{"compound": "Y₈SbTe₄Se₃", "space_group": "R-3m", "method": "r2SCAN", "DOS within ~0.4 eV of EF [states/eV per atom]": 0.433}
{"compound": "Ca₉Bi₃N₂", "space_group": "P-3m1", "system": "neutral C interstitial defect, 28-atom cell", "method": "BLYP", "DOS within ~0.4 eV of EF [states/eV per atom]": 0.168}
{"compound": "BiSF", "space_group": "Pnma", "system": "isolated sheet, 2 layers", "method": "vdW-DF2", "ionization potential [eV]": 6.40}
{"compound": "ordered Cd₀.₆Hg₀.₂Zn₀.₂S", "space_group": "R3m", "method": "r2SCAN+D3(BJ)-ATM", "hole conductivity effective mass (directional harmonic mean) [m0]": 0.356}
{"compound": "wurtzite-stannite Cu₂HgSiS₄", "system": "substitutional Re on the Hg site, 1 in 4", "method": "HSE06", "calculated largest eigenvalue gap in the neighborhood of the Fermi level [eV]": 0.758, "calculated energy separation between the highest filled and lowest empty states [eV]": 0.758, "net μ_spin per cell [μ_B]": 1, "maximum spin magnetic moment on a single atom [μ_B]": 0.446}
{"compound": "Mn₂Fe₂Co", "space_group": "R-3m", "system": "(10-11)-oriented surface, 6.3 Å film", "method": "r2SCAN", "total magnetic moment per atom [μB per atom]": 3.01}
{"compound": "Ru₂AgCu₃", "space_group": "Amm2", "system": "(010)-oriented surface, 5.0 Å film", "method": "HSE06", "remark": "doubtful: it includes the strain energy of another functional's geometry", "surface energy γ [J m-2]": 1.38}
{"compound": "AuCu3-type USn₃", "method": "PBEsol", "remark": "not the ground state", "average volume per atom [Å³/atom]": 23.4, "expt.": "volume = 24.38 Å³/atom (diffraction)"}
{"compound": "Zr₃SiO", "space_group": "Cmcm", "system": "(100)-oriented surface, 3.5 Å film", "method": "HSE12s", "calculated bandgap [eV]": 0.00}
{"compound": "ordered Mg₀.₂Hg₀.₄Zn₀.₄Te", "space_group": "Imm2", "system": "(100)-oriented surface, 8.9 Å film", "method": "r2SCAN", "EA [eV]": 4.02}
{"compound": "KAgHfS₃", "space_group": "Cmcm", "method": "PBEsol", "ΔEf [eV per atom]": -1.18}
{"compound": "Zr₂AuAl₂", "space_group": "P4/mbm", "method": "HISS+SOC", "calculated bandgap [eV]": 0.00}
{"compound": "NbMoO₄", "space_group": "I-4m2", "system": "neutral missing Nb atom, 30-atom cell, from the pure elements", "method": "PET-MAD-S 1.6 (machine-learned potential)", "ΔEf [eV]": 3.74}
{"compound": "LaCuPdSb2", "space_group": "P4/nmm", "system": "neutral Sb vacancy (4-fold site), 40-atom cell", "method": "vdW-DF3-opt2", "DOS within ~0.4 eV of EF [states/eV per atom]": 0.411}
{"compound": "Sc₄Ru₃Co", "space_group": "I4/mmm", "system": "(100)-oriented surface, 8.9 Å film", "method": "r2SCAN", "average nearest-neighbor distance ⟨dNN⟩ [Å]": 2.660, "distance between the top and bottom atomic planes of the slab [Å]": 6.646, "minimum atomic pair distance r_min [Å]": 2.577}
{"compound": "tetragonal zircon bismuth vanadate", "system": "substitutional Er on the Bi site, 1 in 6", "method": "DD-RSH-CAM", "remark": "doubtful", "calculated largest eigenvalue gap in the neighborhood of the Fermi level [eV]": 4.519}